With r2SCAN+rVV10, we obtain for β-silver cadmium iodide [I4̄, No. 82] a cell volume per atom of 36.4 Å3/atom. With r2SCAN meta-GGA, we obtain for Ag3AsO4 [P-43n] a cell volume per atom of 14.5 Å3/atom. In the lab, it shows a volume of 14.31 Å³/atom (diffraction). With r2SCAN meta-GGA, we obtain for LuLiS₂ [R3̄m, No. 166] a cell volume per atom of 19.4 Å3/atom. Calculations on Lu2NiPd [P4/mmm] with r2SCAN meta-GGA yield a cell volume per atom of 18.7 Å3/atom. Calculations on tetragonal CsAuCl3 perovskite [I4/mmm] with r2SCAN meta-GGA yield a cell volume per atom of 30.6 Å3/atom. In experiments on it, the volume is 30.49 Å³/atom (diffraction). With r2SCAN meta-GGA, we obtain for Sc₂LiNaO₄ [R3̄m, No. 166] a cell volume per atom of 10.9 Å3/atom. With r2SCAN meta-GGA, we obtain for rock-salt CdS [Fm-3m] a cell volume per atom of 20.3 Å3/atom. Experimentally, CdS (F-43m) has a volume of 24.81 Å³/atom (diffraction). With r2SCAN meta-GGA, we obtain for PbNa₄RbSb [R3m, No. 160] a cell volume per atom of 32.6 Å3/atom. Calculations on BaNiIn2 [Cmcm] with r2SCAN meta-GGA yield a cell volume per atom of 26.8 Å3/atom. With r2SCAN+D4, we obtain for NOClF₄ [I4cm, No. 108] a cell volume per atom of 14.0 Å3/atom. With DFT (PBEsol), we obtain for Sc2TiPt3 [P-3m1] a cell volume per atom of 16.8 Å3/atom. With r2SCAN meta-GGA, we obtain for AuNiSb₂ [P3̄m1, No. 164] a cell volume per atom of 20.4 Å3/atom. With r2SCAN meta-GGA, we obtain for Ni₂Sc₂B₃C₂ [I4/mmm, No. 139] a cell volume per atom of 10.5 Å3/atom. With r2SCAN+rVV10, we obtain for TiBr₂ (titanium dibromide) [P3̄m1, No. 164] a cell volume per atom of 26.0 Å3/atom. With r2SCAN meta-GGA, we obtain for Ga₅Pd₄Li₇ [P4̄3m, No. 215] a cell volume per atom of 14.0 Å3/atom. With r2SCAN meta-GGA, we obtain for I-Cu2WS4 [I-42m] a cell volume per atom of 20.8 Å3/atom. Calculations on HgCa₆SI₆Br₆ [R3̄, No. 148] with r2SCAN meta-GGA yield a cell volume per atom of 35.1 Å3/atom. With r2SCAN meta-GGA, we obtain for LaGa2 [P6/mmm] a cell volume per atom of 23.9 Å3/atom. As measured, it has a volume of 23.72 Å³/atom (293 K, diffraction). With r2SCAN meta-GGA, we obtain for FeIrB4 [Pmm2] a cell volume per atom of 8.6 Å3/atom. Calculations on NiVB₂ [Pnma, No. 62] with r2SCAN meta-GGA yield a cell volume per atom of 8.6 Å3/atom. Calculations on In₂AuCa [Cmcm, No. 63] with r2SCAN+rVV10 yield a cell volume per atom of 23.2 Å3/atom. As measured, it has a volume of 23.29 Å³/atom (diffraction). Calculations on Ta2CuH3 [P4/nmm] with r2SCAN meta-GGA yield a cell volume per atom of 9.2 Å3/atom. With r2SCAN+rVV10, we obtain for AgRbSe [Pnma, No. 62] a cell volume per atom of 37.2 Å3/atom. Calculations on Sn₃Mg₅Sr [P4/mmm, No. 123] with r2SCAN meta-GGA yield a cell volume per atom of 25.8 Å3/atom. Calculations on Bi₂Sb₄Te₃ [P3̄m1, No. 164] (no spin) with r2SCAN meta-GGA yield a cell volume per atom of 34.2 Å3/atom. With r2SCAN meta-GGA, we obtain for Re8RuAl2Si3 [P4/mmm] (no spin) a cell volume per atom of 13.6 Å3/atom. Calculations on AgCu₃Ba₂ [P6̄m2, No. 187] with r2SCAN meta-GGA yield a cell volume per atom of 29.4 Å3/atom. With r2SCAN meta-GGA, we obtain for CaCO₃ (calcium carbonate) [R3m, No. 160] a cell volume per atom of 11.3 Å3/atom. In the lab, CaCO3 (R-3c) shows a volume of 12.27 Å³/atom (diffraction). Calculations on CsClF [I4/mmm, No. 139] with rev-vdW-DF2 yield a cell volume per atom of 28.4 Å3/atom. With r2SCAN+rVV10, we obtain for BiCaNaSeS₂ [Imm2, No. 44] a cell volume per atom of 24.1 Å3/atom. Calculations on BaSiN₂ [I4̄2d, No. 122] with r2SCAN meta-GGA yield a cell volume per atom of 14.4 Å3/atom. Experiment gives BaSiN2 (Cmce) a volume of 15.09 Å³/atom (150 K, diffraction). Calculations on ZrTeSe [P3m1] with optB86b-vdW yield a cell volume per atom of 27.6 Å3/atom.